First-principles data

1. CuInO2 (P3m1, #156), uniaxial strain ∥ [0001]: +3%: DFT-PBEsol mean atomic volume 14 Å3/atom; vs measured: unstrained CuInO2 (R-3m): volume 13.60 Å³/atom (diffraction)
2. ScInS2Te (Imm2, #44): DFT-PBE unit-cell edge length a 7.670 Å, unit cell dimension b 7.885 Å, cell length c 11.15 Å, D_calc 3.462 g/cm³, average distance from each atom to its closest neighbor 2.541 Å
3. MgSnO2 (P21/m, #11), in the CdSnO2 lattice: HSE06@PBE calculated band gap E_g 2.8 eV
4. Mo6AlGe (Pm-3, #200): DFT-PBE ΔE_f -0.2 eV per atom
5. SnS, two-dimensional crystal: DFT (LDA) electron affinity χ 3.4 eV
6. KLaRu2O6 (P4/mmm): DFT-PBE D_calc 6.376 g/cm³, average distance from each atom to its closest neighbor 2.118 Å, unit-cell edge length a 4.002 Å, cell length c 7.742 Å, average of the 12 shortest interatomic distances from the K site 2.907 Å
7. Ga3AlO6 (Cm, #8), at a pressure of 9 GPa: DFT-PBEsol mean atomic volume 10 Å3/atom
8. Y2PdInPb4 (P4/mmm, #123): DFT-PBE mean atomic volume 26 Å3/atom